compound; space group; case; functional; remark; atomic volume [Å³ per atom]; observed
rutile-type manganese difluoride; -; -; PBEsol; not the ground state; 13.0; volume = 13.11 Å³/atom (diffraction)
VW2Ge3Si3; I4mm; -; PET-OMat-S (machine-learned potential); -; 14.3; -
YAl2 (yttrium dialuminide); Fd-3m; -; RPBE; -; 20.8; -
Pb2SnSe3; I4/mmm; pressurized to 2 GPa; PET-OMat-S (machine-learned potential); -; 28.2; -
BaSrTa2O6; P4/mmm; -; r2SCAN; -; 13.4; -
Ti4CoAlN2; P-6m2; uniaxial [0001] strain of +1.5%; PBEsol; -; 12.2; -
Si6C4SnGe; P1; -0.5% biaxial strain in the (001) plane; PET-OMat-S (machine-learned potential); -; 13.8; -
TiP2S6; Fdd2; -; LDA; doubtful: it relaxed to a cell whose proportions differ from the given one's by over 8%; 23.4; volume = 24.13 Å³/atom (diffraction)
CaCuF4; I4/mcm; -; PBEsol; -; 12.4; volume = 12.43 Å³/atom (diffraction)
GaAl2As3; Cmcm; -; PBE; -; 23.0; -
CdCoO3; Pm-3m; -; SevenNet-l3i5 (machine-learned potential); -; 10.7; -
delafossite copper(I) aluminate; R-3m; -; LDA+U; -; 8.9; volume = 10.04 Å³/atom (diffraction)
cubic strontium zirconium oxide; Pm-3m; -; PBE; -; 14.5; SrZrO3 (Pnma): volume = 13.79 Å³/atom (diffraction)
HgZnSSe; P3m1; ε_biax = -0.8% in the (0001) plane; LDA; -; 23.0; -
ordered HgS0.75Te0.25; I-42m; ε_biax = +2.4% in the (001) plane; PET-MAD-S 1.6 (machine-learned potential); -; 28.5; -
ordered Ti0.5Hf0.5C; P4/mmm; -; MACE-MPA-0 (machine-learned potential); -; 11.6; -
Sn5S4Te; I4/m; -; PBEsol; -; 25.1; -
W3AlC2; P6_3/mmc; -; LDA; -; 12.1; -
MgCdZn2O4; Cm; -; MACE-MPA-0 (machine-learned potential); -; 13.4; -
Ta3N5 (tritantalum pentanitride); Cmcm; ε_biax = -0.8% in the (001) plane; PBE; -; 12.9; unstrained Ta3N5 (Cmcm): volume = 12.73 Å³/atom (diffraction)
ordered Ge0.5Si0.5O2; P6_3mc; -; r2SCAN; -; 18.7; -
Zr4Nb2CN5; P-3m1; -; MACE-MPA-0 (machine-learned potential); -; 11.8; -
CuNiF4; Cmmm; -; PBE; -; 11.7; -
BaSrTi2O6 (BST 50/50); P4/mmm; pressurized to 6 GPa; PBE; -; 12.3; -
FeTeS; Pmn2_1; -; PBE; -; 17.7; -
ordered Sc0.8Al0.2N; R-3m; -; SevenNet-0+D3(BJ) (machine-learned potential); -; 10.5; -
Hf2RuTiO8; C222; -; PBEsol; -; 12.7; -
NaBaIn2GaP4; P-42m; uniaxial [001] strain of -3%; PBE; -; 28.3; -
defect chalcopyrite CdGa2Se4; I-4; +1.5% biaxial strain in the (110) plane; r2SCAN; -; 26.6; unstrained CdGa2Se4 (I-4): volume = 25.28 Å³/atom (diffraction)
ferroelectric lithium metatantalate; -; ε_biax = +2.25% in the (0001) plane; PBEsol; -; 10.9; unstrained LiTaO3 (R3c): volume = 10.57 Å³/atom (293 K, diffraction)
AlBN2; P3m1; -2.4% biaxial strain in the (0001) plane; SevenNet-l3i5 (machine-learned potential); -; 8.0; -
HgBiS2; P3m1; -; rev-vdW-DF2; -; 31.3; -